Simulation summary

AgGaSe2 (Pna21); SevenNet-0 (machine-learned potential); cell volume per atom: 25.9 Å³ per atom; vs measured: AgGaSe2 (I-42d): volume = 24.42 Å³/atom (diffraction)
BSe (P-3m1), sheet, 1 layer; DFT (LDA); effective mass of electrons: 0.31 m_0
infinite-layer CuO2Sr (P4/mmm, #123), nickel at the copper position, 1 in every 8 substituted; HSE12s; maximum spin magnetic moment on a single atom: 0.762 Bohr magnetons
BaPd6Ge4 (P-6m2), Si substituting for Ge (9-fold site), 1 in 12; DFT-PBEsol; average DOS within approximately ±0.4 eV of the Fermi level: 0.440 states/eV per atom
tetragonal B4HfNb5 (P4/m, #83); DFT (LDA) (remark: doubtful: it includes the strain energy of another functional's geometry); energy relative to the composition-weighted average of Nb3B2 and Hf3B2 in their P4/mbm forms: 10.12 meV atom⁻¹
cubic Hf3NbRh12 (Im-3m, #229); TM (remark: doubtful: it includes the strain energy of another functional's geometry); energy relative to the composition-weighted average of NbRh3 and HfRh3 in their Pm-3m forms: -7.242 meV atom⁻¹
orthorhombic CuV3 (Cmmm, #65); HISS; average DOS within approximately ±0.2 eV of the Fermi level: 0.641 states/eV per atom; ⟨vF⟩: 4.569 10⁵ m/s
tetragonal ordered Hf0.5Zr0.5Si (P4/mmm, #123), (110) facet, 13.3 Å thick layer; optB88-vdW (remark: doubtful); average DOS within approximately ±0.2 eV of the Fermi level: 0.307 states/eV per atom
hexagonal In2RhY6 (P-62m, #189), neutral yttrium vacancy (14-fold site), 27-atom simulation cell, with respect to the elemental phases; r2SCAN+SOC (remark: doubtful: it includes the strain energy of another functional's geometry); E_f: 1.90 eV
tetragonal Au4MnY (P4/mmm, #123); DFT-PBEsol; average DOS within approximately ±0.2 eV of the Fermi level: 0.344 states/eV per atom; spin polarization near EF: -6.11 %; polycrystalline shear modulus in the Voigt-Reuss-Hill approximation: 37.34 GPa; Young's modulus E in the Hill approximation: 102.0 GPa; stiffness matrix element C11: 145.1 GPa; stiffness matrix element C12: 117.6 GPa
Y2PdGa (Fm-3m); r2SCAN+SOC; average DOS within approximately ±0.4 eV of the Fermi level: 0.567 states/eV per atom
PdSeS (P3m1), Cl substituting for S, 1 in 9; N12-SX; average DOS within approximately ±0.4 eV of the Fermi level: 0.242 states/eV per atom
TaMo5 (C2/m); DFT (r2SCAN); compression modulus: 263 GPa
cubic BN3Zr4 (Pm-3m, #221); DFT (r2SCAN); lattice parameter a: 4.656 Å
V2MoSe6 (P-1), W substituting for Mo, 1 in 4; r2SCAN+SOC; average DOS within approximately ±0.4 eV of the Fermi level: 0.404 states/eV per atom
monoclinic CaCdFe2Ge4O12 (C2, #5); PBEsol+DMFT; largest screened d-shell local moment in the paramagnetic phase: 3.859 Bohr magnetons; largest instantaneous d-electron local moment: 3.878 Bohr magnetons